monoclinic TaLa2NaO6 (P21/c)
functional: DFT-PBEsol
atomic volume: 13.7 A^3/atom

tetragonal SnAg2BaSe4 (I-42m)
functional: PET-MAD-S 1.6 (machine-learned potential)
atomic volume: 28.4 A^3/atom
observed: SnAg2BaSe4 (I222): volume 27.81 Å³/atom (298 K, diffraction)

orthorhombic PbSn3Ru2 (Fmm2)
functional: DFT-r2SCAN
atomic volume: 20.1 A^3/atom

cubic SrB6 (strontium hexaboride) (Pm-3m)
functional: DFT-PBEsol
atomic volume: 10.4 A^3/atom

β-tin silicon
functional: DFT-HSE06
atomic volume: 15.0 A^3/atom
observed: Si (Fd-3m): volume 20.02 Å³/atom (diffraction)

Cs3K2AuP2 (R-3m)
functional: PET-OMat-S (machine-learned potential)
atomic volume: 36.0 A^3/atom

palmierite-type strontium orthovanadate, -1% biaxial strain in the (10-10) plane
functional: DFT-PBEsol
atomic volume: 13.7 A^3/atom
observed: unstrained Sr3V2O8 (R-3m): volume 14.10 Å³/atom (diffraction)

rhombohedral ZnSn3S4 (R-3m)
functional: DFT-PBEsol
atomic volume: 21.6 A^3/atom

rhombohedral ZnIn2Se4 (zinc indium selenide) (R3m), +2% biaxial strain in the (0001) plane
functional: rev-vdW-DF2
atomic volume: 27.4 A^3/atom
observed: unstrained ZnIn2Se4 (I-4): volume 26.60 Å³/atom (diffraction)

Na2SnF6 (P-31m)
functional: DFT-HSE06
atomic volume: 13.9 A^3/atom

rhombohedral ZnCo4Zr2Y (R-3m)
functional: DFT-PBEsol
atomic volume: 14.9 A^3/atom

monoclinic Ag5Ta (C2/m)
functional: DFT-r2SCAN
atomic volume: 17.2 A^3/atom

tetragonal Zr2Ba2N5 (P4/mmm)
functional: DFT-r2SCAN
atomic volume: 17.7 A^3/atom

orthorhombic Ti4CN3 (Cmmm), +0.8% uniaxial strain along [010]
functional: DFT-r2SCAN
atomic volume: 9.7 A^3/atom

cubic PdSi (palladium monosilicide) (F-43m)
functional: DFT-r2SCAN
atomic volume: 19.8 A^3/atom
observed: PdSi (Pnma): volume 14.65 Å³/atom (diffraction)

monoclinic C7H12Cl6N6O6 (C2), at 1 GPa
functional: vdW-DF-cx
atomic volume: 10.8 A^3/atom
observed: C7H12Cl6N6O6 (C2) at ambient pressure: volume 12.30 Å³/atom (295 K, diffraction)

tetragonal InCd2Sc3 (P4/mmm)
functional: DFT-PBEsol
atomic volume: 21.3 A^3/atom

trigonal Sn3Ni2Ag7 (P3m1)
functional: PET-OMat-S (machine-learned potential)
atomic volume: 18.8 A^3/atom

triclinic CsH5P2O8 (P-1), +3% biaxial strain in the (100) plane
functional: DFT-PBEsol
atomic volume: 12.6 A^3/atom
observed: unstrained CsH5P2O8 (P-1): volume 12.22 Å³/atom (diffraction)

orthorhombic Cu4Pd8Sc3Y (Immm)
functional: DFT-PBEsol
atomic volume: 15.2 A^3/atom

β-gallium nitride, -0.8% uniaxial strain along [110]
functional: CAM-B3LYP
atomic volume: 11.4 A^3/atom
observed: unstrained GaN (P63mc): volume 11.52 Å³/atom (diffraction)

Ge3Se (Cmcm)
functional: DFT-HSE06
atomic volume: 20.4 A^3/atom

rhombohedral TaCr3Cu2S8 (R-3m), spins parallel
functional: DFT (LDA)
atomic volume: 16.0 A^3/atom

CuMo8 (I4/mmm), +1% uniaxial strain along [110]
functional: EAM (force field)
atomic volume: 15.5 A^3/atom

monoclinic ordered Sn0.5Ge0.5S0.5Se0.5 (P21/m), +1% biaxial strain in the (001) plane
functional: rev-vdW-DF2
atomic volume: 24.6 A^3/atom

rhombohedral La2OSeF2 (R-3m)
functional: DFT-PBEsol
atomic volume: 17.9 A^3/atom

Ba2FeTaO6 (Fm-3m), P4/mmm order with 100% unlike pairs
functional: DFT-r2SCAN
remark: not the ground state
atomic volume: 13.4 A^3/atom

tetragonal AlNi5Co (I4mm)
functional: EAM (force field)
remark: doubtful: it relaxed to a cell whose proportions differ from the given one's by over 8%
atomic volume: 11.6 A^3/atom

triclinic C6H8N10O10 (P-1)
functional: rVV10
atomic volume: 10.0 A^3/atom
observed: volume 10.11 Å³/atom (173 K, diffraction)

orthorhombic Au5Nb (Cmmm), +2% biaxial strain in the (001) plane
functional: MS0
atomic volume: 17.1 A^3/atom

hexagonal CoTiGe (P-62m)
functional: PET-OMat-S (machine-learned potential)
atomic volume: 13.8 A^3/atom

orthorhombic TiSiO4 (titanium orthosilicate) (Cmmm)
functional: rigid-ion Morse (force field)
atomic volume: 9.4 A^3/atom